First-principles data

- LaBr2 in R3m: LDA (remark: doubtful: the average over energy may be far from the value at the Fermi level itself, and can even change the other way) electronic DOS in a window of about ±0.2 eV centered on the Fermi energy 1.489 states/eV per atom
- RbNaS (rubidium sodium sulfide) in P-6m2: PBEsol wavenumber of the lowest-lying optical phonon at the Brillouin zone centre (negative if imaginary) 62.98 cm^-1
- YAuS2 in P2/m: mBEEF calculated direct gap Eg,dir 1.249 eV
- RbRhTe2 in R3m: rev-vdW-DF2 heat of formation -0.59 eV/atom
- Sr2AgAs (strontium silver arsenide) in Fm-3m: PBEsol K0 42 GPa
- L12 VPd3, +2.4% (111) biaxial strain: HSE06 (remark: not the ground state) mean atomic volume 15.4 Å^3/atom [experimental value: unstrained VPd3 (I4/mmm): volume 14.34 Å³/atom (diffraction)]
- ordered BeZnSe1.5Te0.5 in R3m: r2SCAN calculated band gap 1.51 eV
- ScFe4Au in F-43m: PBEsol mean atomic volume 13.2 Å^3/atom
- In6As5N in P31m, biaxially strained by +1% in the (10-10) plane, cell otherwise fixed: CHGNet 0.3.0+D3(BJ) (machine-learned potential) (remark: without LO-TO splitting) highest optical phonon frequency at Γ 331 cm^-1
- CsCl (cesium chloride) in P63/mmc: PBEsol (remark: without LO-TO splitting) highest optical phonon frequency at Γ 141 cm^-1 [experimental value: CsCl (Pm-3m): highest zone-centre phonon 101 cm⁻¹ (film, far-infrared transmission)]
- FeGa2Te4 in P-42m, -2.4% uniaxial strain along [001]: PET-OMat-S (machine-learned potential) (remark: not the ground state; without LO-TO splitting) highest optical phonon frequency at Γ 213 cm^-1
- W2MoS5Te in Cm: B3LYP+SOC calculated direct gap Eg,dir 2.220 eV
- MgZnO2 in Pmmn, +1% biaxial strain in the (100) plane: MGGAC calculated direct gap Eg,dir 3.765 eV [experimental value: MgZnO2 (alloy, P63mc): band gap 4.5 eV (film)]
- NbWSi2C4 in P3m1: HSE06 heat of formation 0.13 eV/atom
- Tl6MoO12 in R-3: PET-OMAD-S (machine-learned potential) mean atomic volume 13.6 Å^3/atom
- Cu2HgPbSSe3 in Cm: LDA mean atomic volume 23.3 Å^3/atom